DFT results

hexagonal dinickel phosphide / r2SCAN / total magnetic moment per atom: 0.00 Bohr magnetons per atom
AgZn2GaSe4 (I-42m) / r2SCAN / lattice thermal conductivity along the a axis at 300 K from the Boltzmann transport equation with r2SCAN: 3.20 W/m·K / b-axis κ_l at T = 300 K obtained by solving the BTE with the r²SCAN functional: 3.20 W/m·K / lattice thermal conductivity κ_L in the c direction at 300 K from the phonon BTE with the r2SCAN functional: 3.00 W/m·K / thermal-conductivity-weighted median phonon mean free path at 300 K from r2SCAN BTE calculations: 68.2 nm / isotopically pure average lattice thermal conductivity at 300 K (r2SCAN, BTE): 3.17 W/m·K / 4ph scattering rate Γ_4ph normalised by the total rate for heat-carrying modes at 300 K (BTE with r2SCAN force constants): 21.0 %
orthorhombic samarium aluminate / r2SCAN, of the electrons alone, at long wavelengths / n_max − n_min: 0.040 / refractive index: 2.022
Y6Pt2C (C2/m) / HSE06 (remark: the magnetic order is undecided) / total magnetic moment per atom: 0.13 Bohr magnetons per atom
Ba3Ru2TaO9 (P63/mmc) / r2SCAN / atomic volume: 13.5 Å³/atom
hexagonal Dy(OH)3 (P63/m) / r2SCANh (remark: without LO-TO splitting) / highest optical phonon frequency at Γ: 3852 1/cm; vs experimental value: highest zone-centre phonon 3600 cm⁻¹ (powder, Raman)
rubidium hydrogen selenate (P212121) / HSE06 / calculated min. direct gap: 6.06 eV
ilmenite-type CuVO3 (R-3) / r2SCAN+U+rVV10 / modulus of rigidity: 36 GPa / E: 102 GPa
K2SrCdP2 (Pmc21) / r2SCAN / total magnetic moment per atom: 0.00 Bohr magnetons per atom
MgAg3Sn (P21/m) / r2SCAN / charge-current spin polarization P_j (majority spin positive): 0.00 % / smallest principal value of the plasma frequency tensor: 4.48 eV / intraband plasma frequency maximised over crystal directions: 5.82 eV / ρλ figure of merit: 16.2 10⁻¹⁶ Ω m² / best-axis ρλ product: 14.2 10⁻¹⁶ Ω m² / resistivity times electron mean free path along the axis where the product is largest: 20.8 10⁻¹⁶ Ω m²
ZrTiN (Pmmn) / r2SCAN, quasi-harmonic to first order / mean linear thermal expansion coefficient at 300 K from r2SCAN: 6.4 ppm/°C / r²SCAN mean coefficient of linear thermal expansion (CLTE) between 300 and 1000 K: 7.38 ppm/°C / average Grüneisen parameter at 300 K (r2SCAN): 1.22 / constant-volume thermal pressure coefficient at 300 K from the r2SCAN functional: 2.89 MPa/K
LaPtI (P213) / HSE06 / calculated min. direct gap: 2.64 eV
kyanite-type Al2GeO5 (P-1) / r2SCAN / electronic contribution to the dielectric constant from r2SCAN: 3.16
Hf4GeN3 (P63/mmc) / r2SCAN / atomic volume: 13.3 Å³/atom
La4Ge3 (I-43d) / HSE06 / total magnetic moment per atom: 0.00 Bohr magnetons per atom
ScTeBr (Pmmn) / HSE06 / calculated min. direct gap: 1.45 eV
Cu4TiSe4 (P-43m) / r2SCAN / total magnetic moment per atom: 0.00 Bohr magnetons per atom
Ca2V3O8 (C2/m), temperature: 300 / Boltzmann equation in the hybrid HSE06 (remark: without scattering by spins, k-mesh untested) / orientationally averaged κ_ph at T = 300 K from the BTE with HSE06 force constants: 5.13 W/m·K / lowest directional lattice thermal conductivity at 300 K from the Boltzmann transport equation with HSE06: 4.73 W/m·K / highest-to-lowest directional ratio of lattice thermal conductivity κ_l at 300 K obtained by solving the BTE with HSE06: 1.21
Th4Si3S (I4/mmm) / r2SCAN+rVV10, from the Fermi surface / average plasma frequency ω_p: 3.35 eV
magnesium orthogermanate (P-3m1) / HSE06 / calculated bandgap: 5.43 eV; vs experimental value: Mg2GeO4 (spinel, Fd-3m): optical gap 5.1 eV (film, spectroscopic ellipsometry)
Li2PdGe (F-43m) / PBEsol / formation energy: -0.56 eV atom⁻¹
La3CS2 (Fddd) / r2SCAN / total magnetic moment per atom: 0.00 Bohr magnetons per atom
Mg2NiTa2O8 (C2/c) / r2SCAN+U / calculated min. direct gap: 4.29 eV
DyTiFe5Co6 (Imm2) / r2SCAN+DMFT at 600 K with a fixed double counting, paramagnetic, with an assumed rate for phonons / ρ_DMFT(600 K): 91 μΩ-cm